{"compound": "ordered Sn1.5Si2.5Ge3C", "space_group": "P1", "system": "neutral carbon vacancy defect (next to 4 Si), 32-atom supercell, referenced to the pure elements", "method": "r²SCAN", "remark": "doubtful", "defect formation energy [eV]": -0.01}
{"compound": "ordered RuAs1.5P0.5", "space_group": "Pm", "system": "rhenium atom occupying a ruthenium lattice site (next to 5 As and 1 P), substituted fraction x = 1/8", "method": "r²SCAN", "substitution energy [eV]": 1.34}
{"compound": "La4GaSn3", "space_group": "Pmm2", "system": "zinc atom occupying a tin lattice site (site 2 of 3), substituted fraction x = 1/12", "method": "WC", "remark": "doubtful: it includes the strain energy of another functional's geometry", "substitution energy [eV]": 1.74}
{"compound": "ordered PtGe0.5Si0.5", "space_group": "P2_1/m", "system": "neutral nitrogen interstitial defect, cell size N_atoms = 32", "method": "PBEsol", "density of states within about 0.4 eV of the Fermi level [states/eV per atom]": 0.256}
{"compound": "Ba3Pt7Ga2 (100)", "space_group": "C2/m", "system": "thickness t = 4.6 Å", "method": "r²SCAN", "density of states within about 0.2 eV of the Fermi level [states/eV per atom]": 0.325}
{"compound": "ordered Hf0.5Ti0.5O2", "space_group": "I4_1md", "measured": "HfTiO4 (orthorhombic alpha-PbO2 type, disordered, Pbcn): formation enthalpy -2034 kJ/mol (powder, 298 K, oxide-melt solution calorimetry with tabulated oxide enthalpies)", "method": "LDA", "remark": "doubtful: it includes the strain energy of another functional's geometry", "energy of formation [eV per atom]": -3.63}
{"compound": "Pt2NiGe4 (11-20)", "space_group": "R-3m", "system": "thickness t = 5.9 Å", "method": "MACE-MPA-0 (machine-learned potential)", "surface energy [J/m²]": 0.89}
{"compound": "SnSb2Te4", "space_group": "R-3m", "system": "Mo substituting for Sn, 1 in 4", "method": "HSE06", "remark": "doubtful: the moment doesn't fit the electron count, so bands are partly filled on this k-mesh", "theoretical widest gap near the Fermi level [eV]": 0.432, "theoretical gap between filled and empty levels [eV]": 0.000, "net spin moment of the cell [μB]": 3.234, "largest spin moment on one atom [μB]": 2.428}
{"compound": "Mg3BN3", "space_group": "P4/mmm", "system": "neutral B vacancy, 56-atom cell", "method": "PBEsol0", "remark": "doubtful", "theoretical widest gap near the Fermi level [eV]": 0.926}
{"compound": "LiNbO3-type ZnTiO3", "space_group": "R3c", "system": "tin atom occupying a titanium lattice site, substituted fraction x = 1/8", "measured": "undoped ZnTiO3 (R-3): band gap 3.06 eV", "method": "r²SCAN+rVV10", "theoretical widest gap near the Fermi level [eV]": 3.266, "theoretical gap between filled and empty levels [eV]": 3.266}
{"compound": "La3FeAl3Si2", "space_group": "P31m", "system": "germanium atom occupying a silicon lattice site, substituted fraction x = 1/6", "method": "WC", "density of states within about 0.4 eV of the Fermi level [states/eV per atom]": 0.590}
{"compound": "monoclinic Ba2CuSi2O7", "system": "neutral argon interstitial defect, cell size N_atoms = 24", "method": "HSE06", "remark": "doubtful", "theoretical widest gap near the Fermi level [eV]": 3.508}
{"compound": "B2 ScIr (110)", "system": "thickness t = 9.0 Å", "method": "PBEsol", "theoretical band gap [eV]": 0.00}
{"compound": "KMgSbCl6", "space_group": "P312", "method": "HSE06", "shear modulus (Hill average) [GPa]": 6.34, "Young's modulus (Hill average) [GPa]": 16.77, "elastic constant C11 [GPa]": 33.82, "elastic constant C12 [GPa]": 20.09, "elastic constant C13 [GPa]": 9.79, "elastic constant C33 [GPa]": 14.72}
{"compound": "SrMg2P2 (11-20)", "space_group": "P-3m1", "system": "thickness t = 8.6 Å", "method": "mBEEF", "electron affinity [eV]": 2.48}
{"compound": "Zr2VCu3", "space_group": "R-3m", "method": "PET-OMat-S (machine-learned potential)", "shear modulus (Hill average) [GPa]": 29.34, "Young's modulus (Hill average) [GPa]": 81.38, "elastic constant C11 [GPa]": 161.9, "elastic constant C12 [GPa]": 101.5, "elastic constant C13 [GPa]": 87.53, "elastic constant C33 [GPa]": 206.3}
{"compound": "Mn2Fe2Co", "space_group": "I4/mmm", "system": "magnesium atom occupying a manganese lattice site, substituted fraction x = 1/10", "method": "HISS", "density of states within about 0.4 eV of the Fermi level [states/eV per atom]": 0.250, "spin polarisation near the Fermi level [%]": -12.42, "net spin moment of the cell [μB]": 71.13, "largest spin moment on one atom [μB]": 3.732}
{"compound": "Y3Sb2S (10-10)", "space_group": "P-3m1", "system": "thickness t = 3.6 Å", "method": "HSE03", "remark": "doubtful: it includes the strain energy of another functional's geometry", "surface energy [J/m²]": 1.29}
{"compound": "wolframite InNbO4", "system": "phosphorus atom occupying an indium lattice site, substituted fraction x = 1/4", "method": "r²SCAN+rVV10", "substitution energy [eV]": 2.28}
{"compound": "Ca3Ru4Ga4", "space_group": "I-43m", "method": "PBEsol", "density of states within about 0.4 eV of the Fermi level [states/eV per atom]": 0.590}
{"compound": "stannite Cu2ZnSiTe4", "space_group": "I-42m", "system": "Ni substituting for Zn, 1 in 4", "measured": "undoped Cu2ZnSiTe4 (stannite, I-42m): band gap 1.47 eV (300 K, direct)", "method": "HSE06", "remark": "doubtful: the moment doesn't fit the electron count, so bands are partly filled on this k-mesh", "theoretical widest gap near the Fermi level [eV]": 0.654, "theoretical gap between filled and empty levels [eV]": 0.000, "net spin moment of the cell [μB]": 1.5, "largest spin moment on one atom [μB]": 1.012}
{"compound": "Ba2AlNbO6", "space_group": "P4/mmm", "system": "neutral niobium vacancy defect, 40-atom supercell, referenced to the pure elements", "method": "r²SCAN", "defect formation energy [eV]": 15.28}
{"compound": "delta′-Ti2N", "method": "HISS", "theoretical band gap [eV]": 0.00}
{"compound": "NbRh", "space_group": "P2/m", "system": "hafnium atom occupying a niobium lattice site (site 1 of 2), substituted fraction x = 1/12", "method": "HSE06", "remark": "doubtful: the cells may differ in a second way, such as a distortion that only some of them made, so their differences needn't come from the stated change", "density of states within about 0.4 eV of the Fermi level [states/eV per atom]": 0.550}